Computed values

Formula; Space group; Case; Method; Cell volume per atom [A^3/atom]; measured
AlB2N3; P-4m2; -; DFT-PBEsol; 7.2; -
ordered Sn₂Ge₁.₅Si₀.₅Pb; R3m; -; DFT-PBEsol; 30.7; -
rock-salt MgS; Fm-3m; -; DFT-PBEsol; 17.4; volume 17.61 Å³/atom (diffraction)
trigonal elemental selenium; P3₁21; -; r2SCAN+D3(BJ); 27.0; volume 27.10 Å³/atom (diffraction)
Al₂CuZr; Cmcm; -; DFT-r2SCAN; 16.2; -
ordered Al₀.₄In₀.₆P₀.₈Sb₀.₂; R3m; -; vdW-DF-cx; 25.1; -
MgZnS2; Pmn21; -; DFT-r2SCAN; 21.9; -
brookite (titanium(IV) oxide); -; -1.6% uniaxial strain along [001]; Buckingham (force field); 10.5; unstrained TiO2 (Pbca): volume 10.72 Å³/atom (diffraction)